First-principles data

Crystal & Symmetry & Case & Functional & Remark & Result & lab value \\
\hline
β-Ta$_{3}$Ge & - & N$_{\mathrm{i}}$ center & DFT-r2SCAN & - & E$_{b}$ of one added N atom 1.21 eV; lattice volume expansion due to a single nitrogen interstitial 6.3 Å^3; ΔM$_{tot}$ of the cell on adding one N atom 0.00 μB & - \\
MgY$_{4}$S$_{2}$ & Cmcm, #63 & - & DFT-r2SCAN & - & computed band-gap energy 0.00 eV & - \\
AlMn$_{5}$ & P2/m, #10 & - & DFT-r2SCAN & - & shear modulus μ 70 GPa; Young's modulus (Y) 160 GPa & - \\
Mo$_{2}$NbTi$_{2}$(01$\bar{1}$5) slab & R$\bar{3}$m, #166 & - & DFT-r2SCAN & - & specific surface energy 2.39 J/m² & - \\
ZnAg$_{2}$SiO$_{4}$ & Pc, #7 & - & DFT-r2SCAN & - & mass per unit volume 5.97 g/cm3; energy above the convex hull of competing phases 15 meV atom⁻¹; E$_{coh}$ 4.51 eV per atom & - \\
SnNi$_{4}$Sc & F$\bar{4}$3m, #216 & - & DFT-r2SCAN & - & mass per unit volume 8.28 g/cm3; energy above the convex hull of competing phases -19 meV atom⁻¹; E$_{coh}$ 4.70 eV per atom; DOS at the Fermi level 0.72 per eV per atom & - \\
AlIn$_{2}$As$_{3}$(100) slab & I$\bar{4}$m2, #119 & - & r2SCAN+rVV10 & - & specific surface energy 0.78 J/m² & - \\
monoclinic gallium monotelluride & - & - & DFT-HSE06 & - & computed band-gap energy 1.68 eV & band gap = 1.66 eV (layered, 300 K) \\
AuAg$_{24}$P$_{7}$Te$_{32}$ & P1, #1 & - & r2SCAN+rVV10 & - & volume 28.7 Å³ per atom & - \\
HoPr$_{3}$O$_{6}$ & R$\bar{3}$, #148 & - & DFT-HSE06 & 4f levels left out & computed band-gap energy 5.42 eV & - \\
AuRhTe4 & P2/m & - & r2SCAN+rVV10 & - & volume 26.5 Å³ per atom & - \\
NiZr$_{2}$Ge$_{2}$ & C2/m, #12 & - & DFT-r2SCAN & - & formation energy -0.85 eV per atom & - \\
Pd$_{7}$Ta & I4/mmm, #139 & - & DFT-r2SCAN & - & volume 15.1 Å³ per atom & - \\
GdNaI$_{4}$ & P2/c, #13 & - & an estimate of Ce³⁺'s light (r2SCAN+U ΔSCF and a learned potential's force constants, scaled to measurement) & - & predicted energy of the 5d–4f luminescence of Ce³⁺ 3.05 eV & - \\
Pr$_{5}$Si$_{4}$(001) slab & P4$_{1}$2$_{1}$2, #92 & - & DFT-r2SCAN & - & specific surface energy 1.01 J/m² & - \\
SiSe (silicon monoselenide) & Cmc2$_{1}$, #36 & - & r2SCAN+D4 & - & volume 24.6 Å³ per atom & - \\
GaMnRbF$_{6}$ & P312, #149 & - & DFT-r2SCAN & - & bulk modulus 37 GPa & - \\
L10 AgAu & P4/mmm & - & DFT-r2SCAN & - & volume 17.4 Å³ per atom & - \\
Zn$_{5}$Mn$_{2}$ & C2/c, #15 & - & DFT-r2SCAN & - & largest atomic magnetic moment 3.74 μB; saturation magnetization 0.00 T; magnitude of the spin polarisation of the Fermi-level density of states 0.00 %; FM stabilisation energy against the most favourable competing order -33 meV per magnetic atom & - \\
columbite magnesium metaniobate & - & - & DFT-r2SCAN & - & computed minimum vertical gap between the valence and conduction bands 4.11 eV & optical gap = 4.2 eV (single crystal, 15 K, optical absorption edge) \\
Fe4Ni5 & I4/mmm & - & DFT-r2SCAN & - & shear modulus μ 85 GPa; Young's modulus (Y) 224 GPa & - \\
hexagonal TcBaO$_{3}$ & - & - & r2SCAN+rVV10 & - & bulk modulus 148 GPa & - \\
Cd4TeS3 & P-43m & - & r2SCAN+rVV10 & - & formation energy -0.69 eV per atom & - \\
pyrite-type MgSe$_{2}$ & Pa$\bar{3}$, #205 & - & DFT-HSE06 & - & formation energy -0.96 eV per atom & - \\
ScHf4N & C2/c & - & DFT-r2SCAN & - & volume 19.4 Å³ per atom & - \\
melilite-type CoBa$_{2}$Si$_{2}$O$_{7}$(001) slab & - & - & DFT-r2SCAN & - & specific surface energy 0.97 J/m² & - \\
CoNi$_{8}$Tl$_{7}$Na$_{8}$F$_{48}$ & P312, #149 & - & DFT-HSE06 & - & computed band-gap energy 3.14 eV & - \\
Sc$_{2}$ZnS$_{4}$ & Fd$\bar{3}$m, #227 & - & r2SCANh & - & formation energy -1.90 eV per atom & - \\
AlBa$_{3}$P$_{3}$ & Cmce, #64 & - & r2SCAN+rVV10 & - & mass per unit volume 4.17 g/cm3; energy above the convex hull of competing phases -35 meV atom⁻¹; E$_{coh}$ 4.26 eV per atom & - \\
Sc$_{3}$C$_{4}$ & P4/mnc, #128 & H$_{\mathrm{i}}$ center & DFT-r2SCAN & - & E$_{b}$ of one added H atom 0.12 eV; lattice volume expansion due to a single hydrogen interstitial 1.5 Å^3; ΔM$_{tot}$ of the cell on adding one H atom 0.00 μB & - \\
VCu$_{3}$Te$_{2}$Se$_{2}$ & Cmm2, #35 & - & DFT-HSE06 & - & computed band-gap energy 1.20 eV & - \\
RhSrSi$_{2}$(111) slab & Cmcm, #63 & - & DFT-r2SCAN & - & specific surface energy 1.04 J/m² & - \\